DFT results

## wurtzite indium phosphide in P6$_{3}$mc, (11$\bar{2}$0) slab, 8.4 Å thick
PBE results
CBM depth below vacuum: 4.0 eV
measured: InP (zinc blende, F-43m): electron affinity 4.38 eV (300 K)

## zinc blende Si$_{0.5}$Ge$_{0.5}$, (110) slab, 3.9 Å film with H-terminated surfaces
PBE0@PBE results
CBM depth below vacuum: 2.2 eV

## CaFe2PAs in I4mm, (100) surface, 3.9 Å film
LDA results
remark: doubtful
CBM depth below vacuum: 4.9 eV

## ferroelectric LiNbO3 in R3c, (11-20) surface, 7.8 Å film
PBE results
CBM depth below vacuum: 4.1 eV
measured: LiNbO3 (R3c): electron affinity 1.5 eV

## hexagonal molybdenum ditelluride, free-standing 2D crystal, 2-layer-thick film
rev-vdW-DF2 results
CBM depth below vacuum: 4.1 eV
measured: MoTe2 (P63/mmc): electron affinity 4.14 eV (film, 5.6 nm, UPS valence edge combined with the Tauc gap)

## Ca$_{2}$SbCl in P3m1, (11$\bar{2}$0) slab, 11.4 Å thick
PBEsol results
CBM depth below vacuum: 2.8 eV

## GaAlNP in P3m1, (11$\bar{2}$0) slab, 3.5 Å thick
HSE03 results
CBM depth below vacuum: 2.8 eV

## potassium phosphide (K$_{3}$P) in P6$_{3}$/mmc, (0001) slab, 5.1 Å thick
HSE06@PBE results
CBM depth below vacuum: 1.7 eV

## lead bromide (PbBr$_{2}$) in Cmce, free-standing 2D crystal, 3-layer-thick film
HSE06@PBE results
CBM depth below vacuum: 4.0 eV

## Ga$_{3}$Al$_{3}$As$_{2}$PSb$_{3}$ in P31m, (10$\bar{1}$0) slab, 18.8 Å thick
PBEsol+D3 results
CBM depth below vacuum: 4.1 eV

## silica (SiO$_{2}$) in Pna2$_{1}$, (100) slab, 5.1 Å thick
PBE+D3(BJ) results
CBM depth below vacuum: 2.7 eV
measured: SiO2 (amorphous): electron affinity 0.9 eV (298 K)

## InGa2SbAs2 in P3m1, (11-20) surface, 10.7 Å film
HSE06 results
CBM depth below vacuum: 3.9 eV

## tantalum pentoxide (Ta$_{2}$O$_{5}$) in Pmmn, (010) slab, 19.5 Å thick
PBEsol results
CBM depth below vacuum: 4.7 eV
measured: Ta2O5 (phase not stated): electron affinity 3.3 eV

## epsilon-gallium selenide, free-standing 2D crystal, 1 monolayer
HSE06@PBE results
CBM depth below vacuum: 3.5 eV
measured: GaSe (phase not stated): electron affinity 3.35 eV

## In$_{3}$Se$_{2}$S in Cm, free-standing 2D crystal, 2-layer-thick film
HSE06@PBE results
remark: doubtful
CBM depth below vacuum: 4.2 eV

## MgTiO3 in C2/m, (001) surface, 12.7 Å film
PBE results
CBM depth below vacuum: 3.7 eV